## trigonal Ca₃Ga₃Ge₂TaO₁₄ (space group P321, No. 150)
HSE06 results
calculated least direct gap: 5.53 eV
density: 4.98 g/cm³
energy above competing phases: 15 meV/atom

## orthorhombic CuLaPbS₃ (space group Pnma, No. 62)
HSE06 results
calculated least direct gap: 2.33 eV
calculated band gap with spin-orbit coupling: 1.79 eV
measured: CuLaPbS3 (orthorhombic): band gap 1.5 eV (single crystal, approximate value)

## Sr2Ga6O11 (space group Pnnm)
HSE06 results
calculated least direct gap: 4.56 eV
calculated band gap with spin-orbit coupling: 4.51 eV
density: 5.21 g/cm³
energy above competing phases: 15 meV/atom

## monoclinic CdP₄ (cadmium tetraphosphide) (space group P2₁/c, No. 14)
HSE06 results
calculated least direct gap: 1.13 eV
measured: band gap 1.0 eV (monoclinic)

## orthorhombic InMgCuTe₃ (space group C222₁, No. 20)
HSE06 results
calculated least direct gap: 1.51 eV
calculated band gap with spin-orbit coupling: 1.27 eV

## monoclinic PdZnLa₂O₆ (space group P2₁/c, No. 14)
HSE06 results
calculated least direct gap: 3.03 eV
calculated band gap with spin-orbit coupling: 2.99 eV
density: 7.29 g/cm³
energy above competing phases: -6 meV/atom

## orthorhombic BiNbO₄ (bismuth niobate) (space group Pnna, No. 52)
HSE06 results
calculated least direct gap: 4.47 eV
measured: BiNbO4 (P-1): band gap 3.36 eV (powder, diffuse reflectance)

## orthorhombic perovskite lanthanum gallate
HSE06 results
calculated least direct gap: 5.56 eV
density: 7.23 g/cm³
energy above competing phases: 14 meV/atom
measured: band gap 4.4 eV (orthorhombic perovskite), density 7.208 g/cm³ (perovskite, from unit-cell volume)

## orthorhombic C₂N₂Se (space group Cmce, No. 64)
HSE06 results
calculated least direct gap: 4.84 eV

## tetragonal SnPbBe₂P₄ (space group I4̄, No. 82)
r2SCANh results
calculated least direct gap: 1.24 eV
density: 4.80 g/cm³
energy above competing phases: 104 meV/atom

## cubic Ga₃InAs₄ (space group P4̄3m, No. 215)
HSE06+D3 results
calculated least direct gap: 1.16 eV
calculated band gap with spin-orbit coupling: 1.04 eV
density: 5.55 g/cm³
energy above competing phases: 19 meV/atom
measured: In0.25Ga0.75As (alloy, F-43m): band gap 1.18 eV (film, strained on GaAs, optical measurement)

## monoclinic WBiSbO₆ (space group C2, No. 5)
HSE06 results
calculated least direct gap: 3.37 eV
calculated band gap with spin-orbit coupling: 2.95 eV

## layered perovskite strontium pyroniobate (space group Cmc2₁, No. 36)
HSE06 results
calculated least direct gap: 4.41 eV
calculated band gap with spin-orbit coupling: 4.20 eV
measured: band gap 3.9 eV (layered perovskite)

## orthorhombic ZnSr₂P₂ (space group Ibam, No. 72)
HSE06 results
calculated least direct gap: 1.72 eV
calculated band gap with spin-orbit coupling: 1.40 eV

## alpha-tin monoselenide
HSE06 results
calculated least direct gap: 1.30 eV
calculated band gap with spin-orbit coupling: 1.01 eV
measured: smallest direct gap 1.2 eV (orthorhombic, 300 K), band gap 0.9 eV (approximate)

## tetragonal GaMg₂AgTe₄ (space group I4̄2m, No. 121)
HSEsol results
calculated least direct gap: 2.13 eV
calculated band gap with spin-orbit coupling: 1.89 eV
density: 4.87 g/cm³
energy above competing phases: 12 meV/atom